First-principles data

DFT (r2SCAN) run on TaW3 (Immm) finished: formation energy = -0.09 eV per atom
MACE-MPA-0 (machine-learned potential) run on Mg5CdS2Se4 (P1) finished: formation energy = -1.19 eV per atom
DFT-PBEsol run on Ba2PtSe (R-3m) finished: formation energy = -1.29 eV per atom
vdW-DF3-opt1 run on Hf2TiSe6 (R-3) (remark: doubtful: it includes the strain energy of another functional's geometry) finished: formation energy = -1.31 eV per atom
optB86b-vdW run on Sc2TiC2 (C2/c) (remark: doubtful: it includes the strain energy of another functional's geometry) finished: formation energy = -0.67 eV per atom
DFT-PBEsol run on SnGe5 (P3m1) finished: formation energy = 0.04 eV per atom
PET-OMat-S (machine-learned potential) run on VNi3Se4 (P-43m) finished: formation energy = -0.47 eV per atom
hybrid DFT (HSE06) run on HgBr3 (C2) (remark: doubtful: it relaxed to a cell whose proportions differ from the given one's by over 8%) finished: formation energy = -0.48 eV per atom
RPA@r2SCAN run on Ni3Si (Pm-3m) finished: formation energy = -0.38 eV per atom; vs experimental value: formation enthalpy -148.5 kJ/mol (L12)
r2SCAN+SOC run on Sc6InN7 (I4/mmm) finished: formation energy = -1.86 eV per atom
DFT-PBEsol run on barium peroxide (I4_1/amd) (remark: doubtful: a missing or small moment may come from starting with too little spin, or none) finished: formation energy = -1.05 eV per atom; vs experimental value: BaO2 (I4/mmm): formation enthalpy -634.2 kJ/mol (298 K, Kubaschewski thermochemical tables)
hybrid DFT (HSE06) run on ordered Hf2.5Zr0.5GaN (Amm2) finished: formation energy = -1.10 eV per atom
DFT-PBEsol run on Ag2CuAuGa8 (I4/mmm) finished: formation energy = -0.08 eV per atom
DFT-PBEsol run on calcium stannate (Imma) finished: formation energy = -2.31 eV per atom
DFT (LDA) run on RbLiCdSe2 (I-4m2) finished: formation energy = -1.05 eV per atom
TM run on Cs3PS3 (R3m) finished: formation energy = -1.06 eV per atom
DFT-PBEsol run on ordered PbSi0.5Ge1.5 (Cm) finished: formation energy = 0.23 eV per atom
r2SCAN+SOC run on ordered MgS0.25Te0.75 (R3m) (remark: doubtful: it includes the strain energy of another functional's geometry) finished: formation energy = -1.15 eV per atom
r2SCAN+rVV10+SOC run on ZrV2C2 (R-3m) finished: formation energy = -0.66 eV per atom
PET-OMat-S (machine-learned potential) run on Al2Ga2NAs3 (Pmm2) finished: formation energy = -0.33 eV per atom
SCAN+rVV10 run on ordered LiIn0.5Ga0.5O2 (I-4) finished: formation energy = -2.09 eV per atom
r2SCAN+rVV10 run on Ta2WZrSe8 (P3m1) finished: formation energy = -0.92 eV per atom
DFT (r2SCAN) run on AgAsN2 (I-42d) finished: formation energy = 0.50 eV per atom
hybrid DFT (HSE06) run on CdHg5Te6 (P31m) finished: formation energy = -0.32 eV per atom
PET-OMat-S (machine-learned potential) run on Ag2GaBSSe3 (P1) finished: formation energy = -0.29 eV per atom
DFT (r2SCAN) run on Ta4V2C3 (P3m1) finished: formation energy = -0.64 eV per atom
DFT-PBEsol run on InAl4As4Bi (R3m) finished: formation energy = -0.23 eV per atom
hybrid DFT (HSE06) run on Pd6Te3Se (R3) finished: formation energy = -0.51 eV per atom
BEEF-vdW run on Si3As4 (P6_3/m) finished: formation energy = 0.24 eV per atom
hybrid DFT (HSE06) run on zinc germanium arsenide (Pna2_1) finished: formation energy = -0.23 eV per atom; vs experimental value: ZnGeAs2 (I-42d): formation enthalpy -73.2 kJ/mol
DFT (r2SCAN) run on BaLa2Co (R3m) finished: formation energy = 0.05 eV per atom
DFT (r2SCAN) run on V2Pt (Fmmm) finished: formation energy = -0.38 eV per atom